CuBe$_{2}$BS$_{4}$ in I-4, #82 (temperature: 300, bands: hse06, carriers: holes, doping: 19) was studied in strained cells' stresses (r2SCAN), where its P-wave modulus M as provided to AMSET equals 200 GPa.
NaLi2Br3 in Cmc21 was studied in r2SCAN, where its magnetic moment equals 0.00 Bohr magnetons per atom.
Within r2SCAN+D4, 3R-WSe$_{2}$ is found to have a DOS effective mass of electrons m$_{de}$ of 1.85 m0, a closest approach in energy of the next band to the lowest conduction band in the vicinity of the CBM of 0.92 eV, a minimum directional electron effective mass of 0.51 m0, a m*$_{e}$ along the heaviest axis of 0.61 m0, an energy separation to the next conduction band at the CBM of 1.10 eV and a m*$_{DOS}$,h of 0.85 m0.
Na$_{2}$ZnSe$_{2}$ in Cmc2$_{1}$, #36 was studied in r2SCAN+rVV10, where its average volume per atom equals 22.6 A^3/atom.
MgNb$_{2}$W$_{2}$O$_{12}$ in R3, #146 was studied in r2SCAN, of the electrons alone, at long wavelengths, where its real part of the refractive index equals 2.329 and its birefringence Δn equals 0.084.
LiTaMoO$_{6}$ in P31c, #159 (gap: G0W0, wavelength: 285, thickness: 500) was studied in an independent-particle absorption spectrum (r2SCAN, shifted to G0W0's gap), where its calculated offset of the absorption edge above E$_{g}$ equals 0.05 eV, its n(285 nm) equals 3.28 and its birefringence Δn at 285 nm equals 0.209.
Within r2SCAN+rVV10, Ti(SCN)$_{2}$S in P1, #1 is found to have an ε(0) of 9.7.
Within r2SCAN+rVV10, Y$_{4}$N$_{2}$S$_{3}$ in C2/m, #12 is found to have a D$_{calc}$ of 4.21 g/cm3, an energy above the lowest-energy combination of other phases of -8 meV/atom and a cohesive energy per atom of 6.29 eV/atom.
K$_{5}$BN$_{2}$Cl$_{2}$ in Immm, #71 was studied in r2SCAN, where its D$_{calc}$ equals 2.03 g/cm3, its energy above the lowest-energy combination of other phases equals 59 meV/atom and its cohesive energy per atom equals 3.44 eV/atom.
Within optB86b-vdW, WTe2 in P-6m2 is found to have an average volume per atom of 28.1 A^3/atom.
Within r2SCAN, Zr2Se3 in C2/c is found to have a solar absorptance of a flat surface of 53 %, a Q$_{LSP}$ (−ε′/ε″) at 633 nm of 0.00, a reflectance (633 nm) of 23 % and a T$_{vis}$ (10 nm film) of 64 %.
Lu2Mg3Pd5 in R-3m was studied in r2SCAN, where its calculated E$_{gap}$ equals 0.00 eV.
Within r2SCAN+rVV10, sodium hexafluorobismuthate in #148 (remark: without LO-TO splitting) is found to have a top zone-centre optical mode of 565 cm-1.
Within r2SCAN, CdAlSbTe in Pmn21 is found to have a heat of formation of -0.41 eV/atom.
Experiment gives LiBi (P4/mmm) an electron–phonon coupling constant of 0.66 (by McMillan's formula, inverted McMillan formula). Within linear response in PBEsol, α-LiBi is found to have a λ of 0.57.
NaTl(IO$_{3}$)$_{2}$ in R3, #146 was studied in HSE06, where its calculated E$_{gap}$ equals 4.34 eV.
Within r2SCAN, La$_{10}$Dy$_{2}$Al$_{3}$Sn in Pmm2, #25 (remark: 4f levels left out) is found to have a calculated E$_{gap}$ of 0.00 eV.
NaAg$_{2}$CoF$_{6}$ in Fm-3m, #225 was studied in r2SCAN+U, where its magnetic moment equals 0.00 Bohr magnetons per atom.
Within PBE, Li$_{2}$PbO$_{2}$ in P-3m1, #164 is found to have an average volume per atom of 12.5 A^3/atom.
Within PBEsol, RbInH3 in Pm-3m is found to have an average volume per atom of 15.3 A^3/atom.
Within r2SCAN, Sc$_{2}$AlO in P6$_{3}$/mmc, #194 is found to have an average volume per atom of 15.6 A^3/atom.
Within PBEsol, LiMg4Au5Ge5 in I-4 (wavelength: 633, thickness: 10) is found to have an absolute reflectance anisotropy between polarizations at 633 nm of 0 points.
LiScMg$_{2}$Sn$_{2}$ in P-4m2, #115 was studied in r2SCAN+rVV10, where its average volume per atom equals 25.4 A^3/atom.
Within r2SCAN+rVV10, Na$_{8}$PdBi$_{7}$Sb$_{2}$ in Pmma, #51 is found to have a D$_{calc}$ of 6.91 g/cm3, an energy above the lowest-energy combination of other phases of 38 meV/atom, a cohesive energy per atom of 2.41 eV/atom and a density of states at the Fermi level of 0.36 per eV per atom.